Calculated properties

We ran r²SCAN on Cr<sub>2</sub>CoB<sub>2</sub> (space group P4/mbm, no. 127) and found that its reflectance (450 nm) is 49 %, its reflectance (550 nm) is 55 %, its reflectance (633 nm) is 54 % and its reflectance (650 nm) is 54 %.
When Ca2MnSnCl8 (space group P2/m) is calculated with r2SCAN+U+rVV10, the calculated least direct gap is 3.57 eV and the calculated band gap with spin-orbit coupling is 3.45 eV.
When Ca<sub>2</sub>Ir<sub>5</sub>InB<sub>2</sub> (space group P4/mbm, no. 127) is calculated with r²SCAN, the energy of formation is -0.53 eV per atom.
We ran r²SCAN on Ca2NiAl4Si2 (space group I4/mmm) and found that its energy of formation is -0.53 eV per atom.
We ran HSE06 on CrCmO<sub>3</sub> (space group Pnma, no. 62) and found that its calculated band gap is 4.32 eV.
When Tl<sub>2</sub>PbOsO<sub>6</sub> (space group R-3, no. 148) is calculated with r²SCAN, the energy above hull is 55 meV/atom, the cohesive energy is 4.22 eV/atom, the density is 9.72 g/cm³ and the formation energy with spin-orbit coupling is -0.942 eV/atom.
When Tb<sub>3</sub>Tl<sub>5</sub> (space group Cmcm, no. 63) is calculated with r²SCAN, the volume is 26.6 Å³ per atom.
We ran r²SCAN on CeMgSi<sub>2</sub> (space group I4<sub>1</sub>/amd, no. 141) and found that its mean Bader basin volume (Ce) is 22.1 Å³, its mean Bader basin volume (Mg) is 8.2 Å³ and its mean Bader basin volume (Si) is 26.7 Å³.
We ran r2SCAN+U on YBiNi<sub>2</sub>O<sub>6</sub> (space group R3, no. 146) and found that its electron mass (in the ab plane) is 0.51 m_e and its electron mass (along c) is 0.63 m_e.
When NaTlCeF<sub>6</sub> (space group P-31c, no. 163) is calculated with r2SCAN with spin–orbit coupling, the valence spin splitting is 0.00 meV, the valence spin splitting coefficient α is 0.00 eV Å, the conduction spin splitting is 0.00 meV and the conduction spin splitting coefficient α is 0.00 eV Å.
When Li<sub>4</sub>MnSi<sub>2</sub>O<sub>7</sub> (space group Cc, no. 9) is calculated with r2SCAN+U shifted to the HSE06 gap, the refractive index at long wavelengths is 1.63, the electronic permittivity is 2.66, the refractive index at 589 nm is 1.65, the birefringence at long wavelengths is 0.013, the birefringence at 589 nm is 0.013 and the Abbe number is 62.
We ran r2SCAN+rVV10 on C10H11F4N3O6 (space group C2) and found that its mean electron mass is 24.00 electron masses.
When Sr<sub>2</sub>CaP<sub>4</sub> (space group Fdd2, no. 43) is calculated with r2SCAN+rVV10, the elastic constant (C44) is 33.0 GPa, the elastic constant (C55) is 27.0 GPa and the elastic constant (C66) is 32.8 GPa.
We ran r²SCAN on NbIrGa (space group P-62m, no. 189) and found that its absorption of a small sphere in water (400 to 700 nm) is 8.5 μm²/μm³ and its absorption of a small sphere in water (700 to 1350 nm) is 2.8 μm²/μm³.
We ran r2SCAN+rVV10 on (ClO₂)RuF₆ (space group No. 13) and found that its mean Bader basin volume (Ru) is 9.3 Å³, its mean Bader basin volume (Cl) is 10.1 Å³, its mean Bader basin volume (O) is 15.3 Å³ and its mean Bader basin volume (F) is 14.3 Å³.
We ran r²SCAN on zircon-type lutetium orthovanadate (space group I4<sub>1</sub>/amd, no. 141) and found that its gap slope with pressure is 7.1 meV/GPa, its calculated gap slope with log volume is -1.06 eV, its calculated least direct gap slope with log volume is -1.06 eV and its hydrostatic bulk modulus is 149 GPa. When it is measured, the pressure slope of the gap is 18.9 meV/GPa (by optical absorption, on a single crystal) and the bulk modulus is 147 GPa (powder, high-pressure X-ray diffraction in methanol-ethanol).
We ran r²SCAN on Fe<sub>3</sub>Co<sub>3</sub>Ge<sub>2</sub> (space group Pmmm, no. 47) and found that its interband ε2 (0.5 eV) is 52, its interband ε2 (0.75 eV) is 47, its interband ε2 (1 eV) is 33, its interband ε2 (1.25 eV) is 25, its interband ε2 (1.5 eV) is 27 and its interband ε2 (2 eV) is 24.
When TiCrGe (space group P-62m, no. 189) is calculated with r²SCAN, the mean Bader charge (Ti) is 1.26 e, the mean Bader charge (Cr) is 0.29 e and the mean Bader charge (Ge) is -1.55 e.
When Ti2V2Mo3 (space group R-3m) is calculated with r²SCAN, the absorption of a small sphere in water (400 to 700 nm) is 11 μm²/μm³ and the absorption of a small sphere in water (700 to 1350 nm) is 4.2 μm²/μm³.
We ran r²SCAN on CuMgInF<sub>6</sub> (space group P4<sub>2</sub>nm, no. 102) and found that its elastic constant (C11) is 93.3 GPa, its elastic constant (C12) is 72.1 GPa, its elastic constant (C13) is 74.7 GPa, its elastic constant (C33) is 146 GPa, its elastic constant (C44) is 20.0 GPa and its elastic constant (C66) is 52.6 GPa.
When SrRh<sub>2</sub>P<sub>2</sub> (space group I4/mmm, no. 139) is calculated with r²SCAN, the absorption of a small sphere in water (400 to 700 nm) is 20 μm²/μm³ and the absorption of a small sphere in water (700 to 1350 nm) is 10 μm²/μm³.
We ran r²SCAN on FeNi<sub>3</sub> (space group Pmmn, no. 59) and found that its elastic constant (C11) is 396 GPa, its elastic constant (C12) is 113 GPa, its elastic constant (C13) is 122 GPa, its elastic constant (C22) is 347 GPa, its elastic constant (C23) is 161 GPa and its elastic constant (C33) is 352 GPa.
When SrScPd<sub>2</sub>Al (space group I-4m2, no. 119) is calculated with r²SCAN, the nearest neighbours (Pd–Al) is 2.65 Å, the nearest neighbours (Sc–Pd) is 2.65 Å and the nearest neighbours (Sr–Pd) is 3.34 Å.
When Zr<sub>6</sub>CP<sub>2</sub> (space group C2/m, no. 12) is calculated with r²SCAN, the field gradient Vzz (C) is -0.86 ×10²¹ V/m², the field gradient's asymmetry (C) is 0.39, the field gradient Vzz (P) is -2.05 ×10²¹ V/m² and the field gradient's asymmetry (P) is 0.73.
We ran r2SCAN+rVV10 on C<sub>10</sub>H<sub>14</sub>N<sub>8</sub>O<sub>2</sub> (space group P-1, no. 2) and found that its energy of formation is -0.18 eV per atom.
When Ca<sub>2</sub>ZnAl<sub>3</sub> (space group Cm, no. 8) is calculated with r²SCAN, the states at the Fermi level per eV per atom of its element (Ca 3d) is 0.36, the states at the Fermi level per eV per atom of its element (Zn 3d) is 0.010 and the states at the Fermi level per eV per atom of its element (Al 3p) is 0.36.
When Sr2ScIr4Ge3 (space group P-4m2) is calculated with r²SCAN, the energy of formation is -0.75 eV per atom.
When Y2CuSb4 (space group P-4m2) is calculated with r2SCAN+rVV10, the unscreened plasma energy of free electrons is 5.18 eV, the least unscreened plasma energy over polarisations is 2.17 eV, the lowest plasmon is 15.22 eV, the sunlight absorbed by an opaque piece is 43 %, the daylight through a 10 nm film is 37 % and the width of hyperbolic range is 0.21 eV.
We ran r2SCAN+U on NaMn<sub>3</sub>(CO<sub>3</sub>)<sub>4</sub> (space group R32, no. 155) and found that its resistivity times mean free path along worst axis is 87.9 ×10⁻¹⁶ Ω m² and its spin polarisation of current is 100 %.
We ran r2SCAN+rVV10 on C<sub>7</sub>H<sub>8</sub>BrNO<sub>2</sub> (space group P2<sub>1</sub>/c, no. 14) and found that its energy of formation is -0.36 eV per atom.
We ran r²SCAN on Y<sub>2</sub>Cr<sub>2</sub>C<sub>3</sub> (space group C2/m, no. 12) and found that its energy of formation is -0.32 eV per atom.
When LaAg (space group Cmcm, no. 63) is calculated with r²SCAN, the unscreened plasma energy of free electrons is 3.34 eV, the least unscreened plasma energy over polarisations is 3.25 eV, the lowest plasmon is 10.75 eV, the plasmonic quality −ε1/ε2 at 633 nm is 0.76, the sunlight absorbed by an opaque piece is 38 % and the daylight through a 10 nm film is 40 %.